the study of a defect (r2SCAN+rVV10, against HSE06's band edges) predicts that interstitial Ni in Bi3O2Se3 (I4/mmm) has a defect's formation energy in mid-gap, under the growth that favours it of 1.27 eV and an interstitial's formation energy in mid-gap, from its element of 0.23 eV. r2SCAN+rVV10 gives Mn5Si3-type Zr5Si3 (P63/mcm) a magnetic moment of 0.0 μB/atom. HSE predicts that BaGaAlO4 (C2) has a calculated band gap of 5.4 eV. r²SCAN gives HgTi3N2 (P63/mmc) a magnetic moment of 0.0 μB/atom. r²SCAN gives tetragonal TaRh4Zn3 (P4/mmm, no. 123) a shear modulus of 91 GPa and a Young's modulus of 240 GPa. r²SCAN predicts that K2CuP (Cmcm) has a density of 2.76 g/cm³, an energy above competing phases of -28 meV/atom and a cohesive energy of 2.68 eV/atom. r²SCAN predicts that triclinic GeMoO2 (P-1, no. 2) has a density of 6.54 g/cm³, an energy above competing phases of 193 meV/atom, a cohesive energy of 5.19 eV/atom and a states at Fermi level of 0.17 per eV per atom. HSEsol predicts that triclinic K7Ca8PbBi8Cl48 (P-1, no. 2) (remark: the magnetic order is undecided) has a magnetic moment of 0.0 μB/atom. LDA gives tetragonal Nb4N3 a bulk modulus of 320 GPa. r2SCAN0 gives orthorhombic BaBe2Si2O7 (Pmn2_1, no. 31) a calculated least direct gap of 9.34 eV, a density of 4.07 g/cm³ and an energy above competing phases of -40 meV/atom. Measurements on BaBe2Si2O7 (barylite, Pna21) find a density of 4.038 g/cm³ (calculated from X-ray cell). r2SCANh predicts that La8InAl7O24 (Pm-3m) has a calculated band gap of 4.6 eV. r2SCAN+rVV10 predicts that monoclinic NaSn(HPO4)F (P2_1/c, no. 14) has a bulk modulus of 37 GPa. RPBE predicts that a (001)-oriented orthorhombic Pt5Zn6 surface (Immm, no. 71) has an adsorption energy of H by RPBE of -0.21 eV, an adsorption energy of CO by RPBE of -0.99 eV and an adsorption energy of H less that of CO by RPBE of 0.78 eV. r²SCAN predicts that Fe5GeB2 (I4/mcm) has a shear modulus of 114 GPa and a Young's modulus of 287 GPa. QSGW gives layered LiNbO2 a calculated band gap of 2.7 eV. r2SCAN+rVV10 predicts that cubic In8As7N (F-43m, no. 216) has a magnetic moment of 0.0 μB/atom. r²SCAN gives rhombohedral Mg3MnNi8 (R3m, no. 160) a shear modulus of 73 GPa and a Young's modulus of 187 GPa. r2SCAN+rVV10 predicts that Fe at an interstitial site (Fe_{i}) in cubic Hg3CdTe4 (P-43m, no. 215) has a binding energy of one added Fe atom of -2.23 eV, a volume that one added Fe atom takes up of 13.0 Å³ and a change of the cell's net moment with one Fe atom added of 2.06 μB. r²SCAN gives monoclinic In5As3Se3 (Cm, no. 8) a formation energy of -0.5 eV/atom. r2SCAN+rVV10 gives a (110)-oriented tetragonal ScInS3 surface (I4_1/amd, no. 141) a surface energy of 0.6 J/m2. HSE predicts that cubic Y8NbPd7Bi8 (F-43m, no. 216) has a calculated band gap of 0.0 eV. r2SCAN+rVV10 predicts that orthorhombic LaGe (Pnma, no. 62) has a volume of 27 Å³/atom. In experiments on LaGe (Cmcm), the volume is 26.46 Å³/atom (diffraction). r²SCAN gives tetragonal PbYO (P4/nmm, no. 129) a volume of 21 Å³/atom. DD-RSH-CAM with spin-orbit coupling predicts that rhombohedral Lu3AlO6 (R-3, no. 148) has a calculated excess of the least direct gap over the band gap by DD-RSH-CAM of 0.17 eV.